Calculated properties

| Crystal | Symmetry | expt. | Method | Remark | Volume [Å³ per atom] |
|---|---|---|---|---|---|
| LiTlSe2 | #122 | - | GGA-PBEsol | - | 26.7 |
| LaCrO3 | R-3c | volume 11.79 Å³/atom (diffraction) | r²SCAN | not the ground state | 11.8 |
| SrAs2Se2S2 | #1 | - | GGA-PBEsol | - | 26.7 |
| Cu3Au2Sn | #5 | - | r²SCAN | - | 15.4 |
| Y4ZnGa3 | #44 | - | GGA-PBEsol | - | 23.1 |
| Sc2RuIn | P4/mmm | volume 19.23 Å³/atom (293 K, diffraction) | PET-OMat-S (machine-learned potential) | - | 19.6 |
| BaLaTi2O6 | #123 | - | GGA-PBEsol | - | 12.2 |
| Ir5Rh | #38 | - | PET-OMat-S (machine-learned potential) | - | 14.5 |
| CsF2 | #139 | - | HISS+SOC | - | 20.9 |
| CoAu2AgIn | P3m1 | - | GGA-PBEsol | - | 17.9 |
| MgHfTiO5 | #36 | - | MACE-MPA-0 (machine-learned potential) | - | 12.6 |
| LaAl2Ge2 | #164 | volume 22.43 Å³/atom (diffraction) | PET-MAD-S 1.6 (machine-learned potential) | - | 22.4 |
| InGaS3 | #9 | - | GGA-PBEsol | - | 23.7 |
| Co4Al3SiGe4 | #121 | - | r²SCAN | - | 14.3 |
| Au3InAl | P21/m | - | GGA-PBEsol | - | 18.6 |
| Sr2PdNiAs4 | #6 | - | r²SCAN | - | 21.1 |
| Mg2HfGa5 | #139 | - | GGA-PBEsol | - | 17.2 |
| Co2AgAl3 | #123 | - | MACE-MPA-0 (machine-learned potential) | - | 13.0 |
| Ca2PdPtIn | #5 | - | BEEF-vdW | - | 23.9 |
| Nb6WMo5 | Immm | - | r²SCAN | - | 16.7 |
| Ta4VNi | #38 | - | r²SCAN | - | 16.0 |
| KZnInCl6 | C2 | - | GGA-PBEsol | - | 27.5 |
| CaPdAl2Si | #42 | - | HSE06 | - | 18.5 |
| Sr8S2Te5Se | Immm | - | GGA-PBEsol | - | 33.0 |